calcium gold indium silicide (Ca<sub>3</sub>AuIn<sub>3</sub>Si<sub>2</sub>) (P-62m, no. 189); PET-MAD-S 1.6 (machine-learned potential); energy of formation: -0.59 eV per atom
ZrTi3Co4Ni4Zn4 (I222); SevenNet-0 (machine-learned potential) (remark: doubtful: it relaxed to a cell whose proportions differ from the given one's by over 8%); energy of formation: -0.39 eV per atom
ZrTiMo2Ge2 (Pmn21); PET-OMat-S (machine-learned potential); energy of formation: -0.52 eV per atom
Zn5Cd3S8 (Cm); PBEsol; energy of formation: -0.72 eV per atom
Ba2NiZn (R3m); SevenNet-0 (machine-learned potential); energy of formation: -0.23 eV per atom
CsFeF4 (Pbcm); HSE06 (remark: not the ground state; doubtful: it includes the strain energy of another functional's geometry); energy of formation: -2.79 eV per atom
GeSiO4 (Pmmm); RPA@r2SCAN; energy of formation: -2.38 eV per atom
PdSeICl (P-1, no. 2); r2SCAN+rVV10; energy of formation: -0.48 eV per atom
Al<sub>2</sub>B<sub>5</sub>N<sub>5</sub>As<sub>2</sub> (R3m, no. 160); mBEEF (remark: doubtful: it includes the strain energy of another functional's geometry); energy of formation: -0.48 eV per atom
gold cobalt fluoride (AuCoF<sub>6</sub>) (P-1, no. 2), freestanding sheet, 1 layer; r2SCAN+rVV10; energy of formation: -1.59 eV per atom
K<sub>2</sub>SBr<sub>3</sub>Cl<sub>3</sub> (Fmm2, no. 42); MS0; energy of formation: -0.94 eV per atom
Mg<sub>4</sub>Ac<sub>4</sub>Ge<sub>4</sub>IBr<sub>3</sub> (Pm, no. 6); PET-OMat-S (machine-learned potential) (remark: doubtful: it includes the strain energy of another functional's geometry); energy of formation: -1.09 eV per atom
titanium molybdenum tungsten silicide (Ti<sub>6</sub>MoWSi<sub>8</sub>) (Cmmm, no. 65); TM (remark: doubtful: it includes the strain energy of another functional's geometry); energy of formation: -0.54 eV per atom
CsAcTe2 (R-3m); HSE06; energy of formation: -1.73 eV per atom
mercury zinc sulfide (HgZnS<sub>2</sub>) (I-42d, no. 122); vdW-DF-cx; energy of formation: -0.57 eV per atom
Rh2O3(II)-type Ga<sub>2</sub>O<sub>3</sub>; PBEsol; energy of formation: -1.88 eV per atom [measured: Ga2O3 (C2/m): formation enthalpy -1089.8 kJ/mol (298 K)]
Ca-Sc-Zn-Ga compound CaScZnGa (F-43m, no. 216); HSE06 (remark: doubtful: it includes the strain energy of another functional's geometry); energy of formation: -0.37 eV per atom
PtCu3 (P63/mmc); r2SCAN; energy of formation: -0.14 eV per atom [measured: PtCu3 (Pm-3m): formation enthalpy -43.2 kJ/mol]
In<sub>2</sub>GaTeSe<sub>2</sub> (Cm, no. 8); LDA (remark: doubtful: it includes the strain energy of another functional's geometry); energy of formation: -0.42 eV per atom
Mg<sub>3</sub>ZnCd<sub>6</sub>S<sub>2</sub>Te<sub>8</sub> (P1, no. 1); PBEsol (remark: doubtful: it relaxed to a cell whose proportions differ from the given one's by over 8%); energy of formation: -0.57 eV per atom
baddeleyite-type TiO2 (P21/c); MACE-MPA-0 (machine-learned potential); energy of formation: -3.13 eV per atom [measured: TiO2 (phase not stated): formation enthalpy -944.7 kJ/mol (298 K)]
PtSTe (Cm, no. 8); LDA (remark: doubtful: it includes the strain energy of another functional's geometry); energy of formation: -0.40 eV per atom
calcium rhodium boride (CaRh<sub>2</sub>B<sub>2</sub>) (Fddd, no. 70); PBEsol; energy of formation: -0.61 eV per atom
Y-Ru-Cu compound Y<sub>4</sub>RuCu<sub>3</sub> (P4/mmm, no. 123); BEEF-vdW (remark: doubtful: it includes the strain energy of another functional's geometry); energy of formation: -0.31 eV per atom